DFT results

tetragonal YFe2Si2 in I4/mmm, (100)-oriented surface, d_slab = 7.8 Å / DFT (PBEsol) (remark: doubtful) / work function Φ: 4.5 eV
MgB2TiO6 in R-3, neutral B vacancy, 40-atom cell / DFT (PBEsol) / average outward breathing displacement of the defect's nearest neighbours: 0.280 Å / largest displacement magnitude among host-lattice atoms: 0.281 Å
orthorhombic Hf4CN3 in Cmmm, neutral V_{N} (site 2 of 2), 32 atoms per supercell / DFT (PBE) / average outward breathing displacement of the defect's nearest neighbours: 0.054 Å / largest displacement magnitude among host-lattice atoms: 0.068 Å
orthorhombic magnesium orthostannate in Pbam, (100)-oriented surface, d_slab = 5.2 Å / DFT (PBE) / ⟨d_NN⟩: 1.968 Å / film thickness measured between the outermost atomic centers: 4.742 Å / shortest interatomic distance: 1.941 Å
Cd4TeSe3 in P-43m, neutral Te vacancy, 32-atom cell / DFT (PBEsol) / average outward breathing displacement of the defect's nearest neighbours: -0.457 Å / largest displacement magnitude among host-lattice atoms: 0.751 Å
orthorhombic tritantalum pentanitride / DFT (PBEsol) / heat of formation: -1.2 eV per atom [experimental value: formation enthalpy -849.8 kJ/mol (powder, high-temperature oxide melt drop solution calorimetry)]
tetragonal Zr3WO8 in P-4m2 / DFT (PBE) / density of states within about 0.4 eV of the Fermi energy: 0.307 states/eV per atom
rhombohedral ordered Al0.5In0.5N in R3m, (11-20)-oriented surface, d_slab = 6.6 Å / DFT (PBEsol) / electron affinity: 4.3 eV